HSE06@PBE gives Ga1 In1 N2 (P6_3mc) a theoretical minimum vertical band gap of 1.271 eV. Experiment gives In0.5Ga0.5N (alloy, wurtzite, P63mc) a band gap of 1.75 eV (film, 295 K, optical absorption).
DFT-PBE predicts that Mn1 Rh1 Si1 (Pnma) has a magnetic moment of 1.1 μB per atom.